SrO2 (Immm), -2% uniaxial strain along [100] / DD-r2SCANH / theoretical smallest direct gap 6.047 eV
cubic RhV (Pm-3m) / MS2 / density of states within about 0.2 eV of the Fermi level 0.965 states/eV per atom / mean Fermi velocity 4.245 10⁵ m/s / spin polarisation near the Fermi level 59.73 % / largest spin moment on one atom 1.380 μB
tetragonal Ti₃WC₄ (I4/mmm) / GFN1-xTB (tight binding) / volume 9 Å³ per atom
orthorhombic CuTa (Pmmn) / r2SCAN / resistivity at 300 K 21 μΩ cm
rock salt CaO / LDA (remark: without LO-TO splitting) / highest zone-center phonon frequency 292 cm⁻¹ [lab value: highest zone-centre phonon 311 cm⁻¹]
monoclinic Mg₄SSeTe₂ (Cm) / HSEsol / bulk modulus 45 GPa
tetragonal In₂S₂Te (I4₁md) / r2SCAN / hole mass (harmonic mean over directions) 2.206 m_e
monoclinic ordered Al₀.₄Sc₀.₆N (C2/m) / HSE06 / theoretical smallest direct gap 2.580 eV
tetragonal TaVO₄ (I4₁md) / r2SCAN+rVV10 / largest spin moment on one atom 1.611 μB
orthorhombic Bi₂Fe (Pnnm) / PBEsol (remark: doubtful: it relaxed to a cell whose proportions differ from the given one's by over 8%) / lowest optical phonon at the zone centre (negative if imaginary) 65.91 cm⁻¹
cubic ZnNaCs₂F₆ (Fm-3m) / AM05 (remark: doubtful: the average over energy may be far from the value at the Fermi level itself, and can even change the other way) / density of states within about 0.2 eV of the Fermi level 0.961 states/eV per atom
tetragonal Ni₂Fe₄Ti₃Hf₃ (I4/mmm) / HISS / density of states within about 0.4 eV of the Fermi level 0.419 states/eV per atom / energy of mixing from Hf3Fe2Ni and Ti3Fe2Ni in the P4/mmm structure 44.81 meV/atom
monoclinic N₄S₅ (P2₁) / rVV10 / shear modulus (Hill average) 6.20 GPa / Young's modulus (Hill average) 16.13 GPa / Poisson's ratio (Hill average) 0.300
trigonal LaCsS₂O₈ (P-3m1) / SevenNet-0 (machine-learned potential) / elastic constant C44 5.70 GPa / Poisson's ratio (Hill average) 0.335 / longitudinal speed of sound in a polycrystal 3.262 km/s / transverse speed of sound in a polycrystal 1.624 km/s / elastic Debye temperature 198.5 K
trigonal CdScCsCl₆ (P312) / GW (G₀W₀@r2SCAN) / theoretical smallest direct gap 6.997 eV
orthorhombic CdFe₃ (Cmmm) / PBEsol (remark: doubtful: the cells may differ in a second way, such as a distortion that only some of them made, so their differences needn't come from the stated change) / density of states within about 0.4 eV of the Fermi level 0.924 states/eV per atom / spin polarisation near the Fermi level -37.18 %
Ba2ScSbO6 (Fm-3m) / LDA / formation energy -3.1 eV per atom
tetragonal AlBaSiF (P4/nmm) / HSE06 / lowest optical phonon at the zone centre (negative if imaginary) 77.15 cm⁻¹
monoclinic Zr₂N₂O (C2/m) / LAK / theoretical band gap 2.2 eV
Sc2SnS4 (C2/m) / PBEsol / elastic Debye temperature 333.0 K
monoclinic GaMo₂C (C2/m) / PET-OMat-S (machine-learned potential) (remark: without LO-TO splitting) / highest zone-center phonon frequency 606 cm⁻¹
Zn4SSe3 (I-42m), +1% uniaxial strain along [001] / PBEsol / lowest optical phonon at the zone centre (negative if imaginary) 71.75 cm⁻¹ / mean electronic relative permittivity 7.087 / long-wavelength refractive index (mean over directions) 2.662 / birefringence (extraordinary less ordinary index) 0.011
trigonal LaCaNaF₆ (P3), (0001) in-plane biaxial strain of -3% / r2SCAN+SOC / volume 13 Å³ per atom
ScHfSnN (P-6m2) / BEEF-vdW / formation energy -1.1 eV per atom
Ti4N3 (Cmmm), -0.75% uniaxial strain along [010] / MACE-MPA-0 (machine-learned potential) / lowest optical phonon at the zone centre (negative if imaginary) 187.3 cm⁻¹
orthorhombic SnSi₂ (Imma), -2.25% biaxial (001) strain at constant perpendicular cell length / r2SCAN / density of states within about 0.2 eV of the Fermi level 0.111 states/eV per atom / energy relative to the unstrained cell 13.47 meV/atom / mean in-plane stress, positive in tension -4.078 GPa
orthorhombic TeSe₂ (Cmmm) / HSE06+D3(BJ) / theoretical band gap 0.0 eV
NiPtAl2 (P4/mmm), +0.8% uniaxial strain along [001] / PBEsol / volume 13 Å³ per atom
In3Ga2As4Sb (R3m), at 3 GPa / PBEsol / lowest optical phonon at the zone centre (negative if imaginary) 23.09 cm⁻¹
rhombohedral Li₂KSb (R-3m) / PBEsol / bulk modulus 17 GPa
tetragonal Cs₂N₃I (P4/mbm) / PBEsol / elastic constant C33 23.92 GPa / elastic constant C44 8.35 GPa / Poisson's ratio (Hill average) 0.263 / longitudinal speed of sound in a polycrystal 2.522 km/s / transverse speed of sound in a polycrystal 1.429 km/s / elastic Debye temperature 153.8 K
cubic V₂RbCsN₄ (F-43m) / PBEsol / volume 18 Å³ per atom